DFT results

## SnCuO₂ in P4/nmm
PET-OMAD-S (machine-learned potential) results
average volume per atom: 15.8 Å³ per atom

## K₂AgSb in Cmcm
SevenNet-l3i5 (machine-learned potential) results
average volume per atom: 35.3 Å³ per atom
observed: K2AgSb (C2221): volume = 33.97 Å³/atom (diffraction)

## HfSnS₄ in Imma
PET-OMAD-S (machine-learned potential) results
average volume per atom: 22.7 Å³ per atom

## CsBa in Pm3̄m
LDA results
average volume per atom: 67.9 Å³ per atom